First-principles data

crystal, space group, system, method, remark, result, lab value
Tl knocked out of GaAs at −0.5% strain, -, -, DFT (PBEsol), -, energy of the Frenkel pair 4.83 eV; pair's relaxation volume -4.61 Å³, -
"Pd(111) (ε = −2%, T = 60 °C)", -, -, RPBE, -, d-band centre -1.80 eV; lowest exchange energy with the second layer 0.00 eV; CO adsorption energy -1.58 eV, -
CaSiN2, I-42d, -, a calculation of Ce³⁺'s light (PBEsol ΔSCF and a learned potential's force constants), -, width of each of Ce³⁺'s two emission bands at 300 K 173 meV, -
CsSiN2H, C2/c, -, r2SCAN+rVV10, -, density 4.16 g/cm³; energy above competing phases -17 meV/atom; cohesive energy 4.34 eV/atom, -
TiHfZn2N4, Pm, -, HSE06+D3, -, net magnetic moment 0.0 μB/atom, -
ZnPtY, Pnma, -, r2SCAN meta-GGA, -, density 9.98 g/cm³; energy above competing phases -68 meV/atom; cohesive energy 4.80 eV/atom; states at Fermi level 0.48 per eV per atom, -
Ta2Ti2Ca3N8, C2/m, -, r2SCAN meta-GGA, -, formation energy -1.5 eV/atom, -
Ru2La, P63/mmc, -, DFT (PBE), -, formation energy -0.1 eV/atom, -
r-BS, R-3m, -, HSE06 hybrid DFT, -, theoretical band gap 3.0 eV, "band gap 3.1 eV (rhombohedral layered r-BS, powder, 300 K, UV-visible absorption spectroscopy)"
"WS2, doped with 10^20.17 cm⁻³ Nb, grown at 1050 °C with anion share 0.6 and 10^−3.5 bar of hydrogen, annealed at 600 °C", -, -, r2SCAN, "hydrogen from H2 or its compound with the anion, whichever gives it the lower chemical potential; an upper limit", log10 of the compensating charge per cm³ 12, -
TiNi2P2, P-3m1, -, r2SCAN meta-GGA, -, formation energy -0.9 eV/atom, -
KSiN2H, Pca21, -, r2SCAN+rVV10, -, net magnetic moment 0.0 μB/atom, -
BiPb4Th, Cmcm, (0 1 0)-oriented surface, r2SCAN+rVV10, -, surface energy 0.5 J/m2, -
RbNaTiO3, Cmcm, -, r2SCAN meta-GGA, -, volume 15 Å³/atom, -
TbBS3, Pna21, (1 0 0)-oriented surface, r2SCAN meta-GGA, 4f levels left out, ionization energy 5.9 eV, -
"SiC: 4H-SiC with 1 B and 1 N added, and 1 C removed, structure cd8cce", -, -, r2SCAN meta-GGA, -, energy from the start -3.11 eV, -